First-principles data

Crystal; Space group; measured; Method; Result
Ba2LuHfHO5; P4/mmm; -; HSEsol; "theoretical minimum direct band gap 4.86 eV; density 8.03 g/cm^3; E_compound − E_competing phases 35 meV per atom"
Mg7Br12; R-3; -; hybrid DFT (HSE06); theoretical minimum direct band gap 2.75 eV
CsRb(SH)(SeH); P2_1; -; hybrid DFT (HSE06); "theoretical minimum direct band gap 4.06 eV; theoretical band gap with SOC 3.99 eV"
IrSiSe; P21/c; -; hybrid DFT (HSE06); theoretical minimum direct band gap 1.75 eV
Zn2PtO4; Cm; -; hybrid DFT (HSE06); theoretical minimum direct band gap 2.96 eV
Sb2O(SO4)(TeO3); P-1; -; hybrid DFT (HSE06); theoretical minimum direct band gap 4.89 eV
SrZnO2; Pnma; SrZnO2 (Pnma): band gap = 3.95 eV (nanostructure, optical absorption edge); hybrid DFT (HSE06); theoretical minimum direct band gap 3.85 eV
Li2Mg3Ge2Se8; P2_1; -; hybrid DFT (HSE06); "theoretical minimum direct band gap 2.24 eV; theoretical band gap with SOC 2.16 eV"